Calculated properties

formula	symmetry	case	observed	theory	remark	result
YTh2Se4	C2/m	-	-	r²SCAN+rVV10	-	volume 28 Å³/atom
CoNiBe2	P4/mmm	-	-	DFT (r2SCAN)	-	volume 9 Å³/atom
Mg5CuHg3	P-62m	-	-	DFT (r2SCAN)	-	calculated band gap 0.0 eV
Ruddlesden-Popper Ba2SnO4	I4/mmm	temperature: 300, carriers: electrons, doping: 19	-	AMSET in r²SCAN	-	mobility of electrons at 300 K by AMSET 52 cm²/(V s); Seebeck coefficient with 10¹⁹ electrons per cm³ at 300 K by AMSET -149 μV/K; peak power factor with electrons at 300 K by AMSET 3.1 μW/(cm K²)
Ba2AcTaO6	R3	-	-	hybrid DFT (HSE06)	-	volume 18 Å³/atom
Cs3AgO	Pm-3m	-	-	DFT (r2SCAN)	-	energy of formation -0.6 eV/atom
potassium orthovanadate	Pmn21	-	-	DFT (r2SCAN)	-	mean electron mass 2.31 m_e
YbCuSiH	P4/nmm	-	-	DFT-PBE	-	density 7.92 g/cm³; energy above competing phases 53 meV/atom; cohesive energy 3.48 eV/atom; states at Fermi level 0.60 per eV per atom
Zr7TiO16	P1	-	-	DFT (r2SCAN)	-	energy of formation -3.7 eV/atom
beryllium fluoride	P63mc	-	BeF2 (amorphous): refractive index 1.275 (at 589 nm)	r²SCAN, of the electrons alone, at long wavelengths	-	birefringence 0.009; refractive index 1.246
CsThAu4	R-3m	-	-	DFT (r2SCAN)	-	volume 32 Å³/atom
dysprosium orthogallate	P63cm	-	-	DFT (r2SCAN)	4f levels left out	calculated band gap 3.6 eV
PbGe2Se2S	Cc	-	-	a switching path (energies and Berry phases in r²SCAN+rVV10)	-	ideal switching field 12.9 MV/cm
Hf8TiSi7O32	I-42m	gap: G0W0	-	the Bethe-Salpeter equation (on r²SCAN's bands)	-	binding energy of the lowest singlet exciton by the Bethe-Salpeter equation 1.328 eV; height of the lowest singlet exciton above the lowest triplet 236.3 meV
Nb2ReOs	Fm-3m	-	-	PBE0	-	density 14.64 g/cm³
Pt4SnSe6	P3m1	-	-	hybrid DFT (HSE06)	-	energy of formation -0.5 eV/atom
KSn2H	P3m1	-	-	DFT (r2SCAN)	-	energy of formation -0.2 eV/atom
Rh2FeGe	I4/mmm	-	-	DFT (r2SCAN)	-	volume 13 Å³/atom
RuPd6Pt9P2	C2/m	-	-	DFT (r2SCAN)	the magnetic order is undecided	largest atomic moment 1.59 μB; magnetisation 0.10 T; size of the spin polarisation at Fermi level 5 %; lead of parallel spins over the best other order 1 meV per magnetic atom
TlLaCd3Se5	P3m1	-	-	DD-r²SCANH with spin-orbit coupling	-	calculated band gap 2.0 eV
IrAlSi	F-43m	-	-	a learned potential, which relaxed it where DFT didn't	-	volume, as a learned potential alone relaxes it 15.72 Å³ per atom; formation energy, as a learned potential alone relaxes it -0.594 eV per atom; energy above rivals, as a learned potential alone relaxes it 96 meV per atom
Ba2Ge3AsF2	P4mm	-	-	DFT-PBEsol	-	density 5.75 g/cm³; states at Fermi level 0.25 per eV per atom
Y2Co3Al9	Cmcm	-	volume 15.83 Å³/atom (diffraction)	r²SCAN, at 300 K with vibrations	-	volume at 300 K with vibrations by r2SCAN 15.69 Å³ per atom
Li3Au2I5	C222	-	-	r²SCAN+rVV10	-	energy of formation -0.8 eV/atom
CaHf2TaHg2	P4/mmm	-	-	DFT (r2SCAN)	-	energy of formation -0.2 eV/atom
KAlTiO4	Pna21	-	-	DFT (r2SCAN)	-	net moment 0.0 μB/atom
Li2PdAg	I4/mmm	-	-	DFT-PBE	-	energy of formation -0.3 eV/atom
thallium(I) hydroxide	Pnma	-	-	vdW-DF-cx	-	calculated band gap 1.5 eV
cesium dibromoiodide	R-3m	-	-	G0W0 with spin-orbit coupling	-	calculated band gap 3.9 eV
Li5BCH2	P-6m2	-	-	DFT-PBEsol	-	resistivity at 300 K of a square wire 8 nm wide 25.5 μΩ cm
La2Ir2I	P-6m2	-	-	DFT-PBEsol	-	phonon-limited resistivity at 300 K along the best direction 95.82 μΩ cm; ratio of the highest to the lowest resistivity by direction 4.95; phonon-limited resistivity at 77 K by Ziman's formula 26.42 μΩ cm; rise of the phonon-limited resistivity with temperature at 300 K 0.35 % per K; Drude lifetime of the electrons at 300 K 8.6 fs; plasma energy in PBEsol 2.08 eV
Nb5Si3B	P63/mcm	-	-	DFT (r2SCAN)	-	phonon-limited resistivity at 300 K along the best direction 34.85 μΩ cm